Computed values

carobbiite (KF)
functional: PBEsol
average volume per atom: 18.5 Å³ per atom
expt.: volume 19.11 Å³/atom (diffraction)

cubic Li (Im-3m)
functional: optB88-vdW
average volume per atom: 19.8 Å³ per atom
expt.: volume 21.61 Å³/atom (293 K, diffraction)

tetragonal Mg4PbSi (P4/mmm)
functional: LDA
average volume per atom: 22.8 Å³ per atom

3R-CaSi2 (R-3m), at 2 GPa
functional: r2SCAN
average volume per atom: 21.8 Å³ per atom
expt.: CaSi2 (P-3m1) at ambient pressure: volume 22.25 Å³/atom (diffraction)

tetragonal LaIrSi3 (I4mm)
functional: LDA
average volume per atom: 17.6 Å³ per atom
expt.: volume 17.99 Å³/atom (diffraction)

tetragonal HgAl2Te4 (I-4)
functional: PBEsol+D3(BJ)
average volume per atom: 29.8 Å³ per atom

tetragonal Ga3PAs2 (I-4m2)
functional: PBEsol
average volume per atom: 21.8 Å³ per atom

rock salt CaSe (Fm-3m), at 4 GPa
functional: PBE
average volume per atom: 24.6 Å³ per atom

tetragonal HgZn2Te3 (I-4m2)
functional: PET-OMat-S (machine-learned potential)
average volume per atom: 31.8 Å³ per atom

ferroelectric NaNO2
functional: PBEsol
average volume per atom: 13.2 Å³ per atom
expt.: volume 13.83 Å³/atom (diffraction)

fluorite-type SrCl2 (Fm-3m), -4.5% uniaxial strain along [111]
functional: PBE+D3
average volume per atom: 28.2 Å³ per atom
expt.: unstrained SrCl2 (Fm-3m): volume 28.23 Å³/atom (diffraction)

rhombohedral AlBP2 (R3m), +1.6% uniaxial strain along [0001]
functional: optB88-vdW
average volume per atom: 16.8 Å³ per atom

B2NP (P-4m2), -1.5% biaxial strain in the (001) plane
functional: PBEsol
average volume per atom: 8.3 Å³ per atom

rhombohedral GeTe, -2% uniaxial strain along [1-100]
functional: PBE
average volume per atom: 29.0 Å³ per atom
expt.: unstrained GeTe (Fm-3m): volume 27.27 Å³/atom (diffraction)

cubic ZnS, +1.6% biaxial strain in the (001) plane
functional: Stillinger-Weber (force field)
average volume per atom: 20.0 Å³ per atom
expt.: unstrained ZnS (F-43m): volume 19.84 Å³/atom (diffraction)

tetragonal TaRu2Al (P4/mmm)
functional: SevenNet-0 (machine-learned potential)
average volume per atom: 14.7 Å³ per atom